DFT results

According to PBEsol, Co(Ni) in lanthanum nickel silicide LaNiSi in I4_1md (1 in every 10, with -1.5% equibiaxial strain parallel to (001) in the ordered crystal's frame) has a lattice constant a of 4.079 Å, a lattice constant c of 13.98 Å, a mean dopant–neighbour distance over the 3 closest atoms of 2.321 Å and a relative change in volume per atom of -0.226 %.
According to PBE, the (010) surface of TiMoAl6 in C2/m (9.5 Å film) has a near-Fermi-level density of states (DOS, window half-width ≈ 0.2 eV) of 0.551 states/eV per atom.
According to PBEsol, K4SnI6 in Pbam has a hole effective mass (harmonic mean over directions) of 1.951 m_e.
At the PBE0@PBE level, a (110) thin film of barium telluride BaTe (thickness of about 10 Å, with substitution of the outermost Ba by Pb) shows a calculated Eg (direct) of 2.002 eV.
At the vdW-DF level, a neutral Na vacancy in rock-salt NaCl in Fm-3m (32-atom cell, Cl-rich) (remark: doubtful: it includes the strain energy of another functional's geometry) shows a defect formation enthalpy ΔHf of 0.69 eV.
At the PBEsol level, Li3Ga2AlS3O3 in P1 shows a ΔHf of -1.59 eV atom⁻¹.
Experiment gives Ni (Fm-3m) an ordered moment of 0.6 μB (for Ni, reduced to saturation at 0 K). At the PBE level, face-centered cubic Ni shows a near-Fermi-level density of states (DOS, window half-width ≈ 0.4 eV) of 1.553 states/eV per atom, a spin polarization around the Fermi energy of -67.90 % and a maximum local spin moment of 0.668 Bohr magnetons.
According to LDA, the (11-20) surface of CoNiGeSi3 in R3m (5.8 Å film) (remark: doubtful: it includes the strain energy of another functional's geometry) has a surface energy of 1.76 J/m^2.
At the r2SCAN level, the tin sulfide SnS2 in I4_1/amd shows a lattice constant a of 7.379 Å and a lattice constant c of 10.43 Å.
At the HSE06@PBE level, As2BrClGa4 in Pm shows a calculated energy gap of 1.30 eV.
According to PBEsol, intermetallic Ru2FePb in Fm-3m has a ΔHf of 0.41 eV atom⁻¹.
At the PBE level, GeSeSn2Te2 in P2_1/m shows a minimum distance between any two atoms of 2.704 Å.
At the revPBE level, the (110) surface plane of intermetallic TiCo2Mn in Fm-3m (film thickness 8.0 Å) (remark: doubtful) shows a near-Fermi-level density of states (DOS, window half-width ≈ 0.2 eV) of 0.675 states/eV per atom, a spin polarization around the Fermi energy of 0.78 % and a maximum local spin moment of 3.431 Bohr magnetons.
At the r²SCAN+rVV10 level, the titanium vanadium aluminum carbide Ti3VAl2C2 in P3m1 shows a near-Fermi-level density of states (DOS, window half-width ≈ 0.4 eV) of 0.418 states/eV per atom.
According to SevenNet-0+D3(BJ) (machine-learned potential), a 2D form of OSb2Te2 in C2/m (1 monolayer) has a cleavage energy of 0.43 J/m^2.
At the AM05 level, Mo substituting for Zr in ZrTaSi2 in R-3m (1 in 7) shows a near-Fermi-level density of states (DOS, window half-width ≈ 0.4 eV) of 0.454 states/eV per atom.